compound; symmetry; case; experimental value; theory; calculated lowest direct bandgap [eV]
h-boron nitride; P6_3/mmc; P = 3 GPa; BN (hexagonal layered, P63/mmc): smallest direct gap = 6.36 eV (film, 300 K, photocurrent excitation spectroscopy); GW (G0W0 from PBE); 4.795
Al2YLuO6; P3m1; -; -; PBE; 2.808
ScZnAlO4; R3m; -3.6% (0001) biaxial strain; -; r²SCAN; 3.794
low cristobalite (silicon(IV) oxide); -; -; SiO2 (P42/mnm): optical gap = 8.75 eV (single crystal, 290 K, optical absorption threshold); PBE; 6.003
AlBN2; P3m1; P = 16 GPa; -; GW (G0W0 from PBE); 7.153
sinoite (disilicon dinitride oxide); -; +1% uniaxial deformation along [100]; -; HSE06; 6.361
Rb2Te; P63/mmc; -; -; HSE06; 2.542
ordered Ge0.5Si0.5O2; P6_3; P = 12 GPa; -; PBEsol; 4.635
Pt3S3Te2Se; -; freestanding sheet, in-plane strain: -1%, biaxial; -; PW91; 1.155
hafnium(IV) silicate; P2; [001], [010] shear strain component = +3%; -; PBEsol; 4.724
KScF4; I-4m2; -; -; HSE03; 8.080
delafossite AgCoO2; R-3m; -; -; LAK; 0.849